DFT results

BN (boron nitride) (P-6m2) ((0001) biaxial strain, ε = -1.6%) was studied in LDA (remark: without LO-TO splitting), where its highest phonon wavenumber at q = 0 (without LO–TO splitting) equals 1488 cm⁻¹. Experiment gives unstrained BN (hexagonal, AA' stacking, P63/mmc) a highest zone-centre phonon of 1367 cm⁻¹ (infrared spectroscopy).

ordered In0.5Ga0.5N (P3m1) was studied in PET-MAD-S 1.6 (machine-learned potential) (remark: without LO-TO splitting), where its highest phonon wavenumber at q = 0 (without LO–TO splitting) equals 660 cm⁻¹.

Within PBE, Cu2PbO2 (I41/amd) (remark: without LO-TO splitting) is found to have a highest phonon wavenumber at q = 0 (without LO–TO splitting) of 579 cm⁻¹.

SnSi2Ge3 (I-4m2) (+3% biaxial strain in the (001) plane) was studied in PBE (remark: without LO-TO splitting), where its highest phonon wavenumber at q = 0 (without LO–TO splitting) equals 356 cm⁻¹.